HfSn2 (P6222): theory against experiment

Lattice constant a
- experiment: 5.482 Å (powder)
- experiment: 5.487 Å
- experiment: 5.47 Å (powder X-ray diffraction)
- calculated, PBEsol: 5.467 Å
- calculated, r²SCAN: 5.511 Å
- calculated, PBE: 5.533 Å

Lattice constant c
- experiment: 7.599 Å (powder X-ray diffraction)
- experiment: 7.611 Å (powder)
- calculated, PBEsol: 7.581 Å
- calculated, r²SCAN: 7.623 Å
- calculated, PBE: 7.698 Å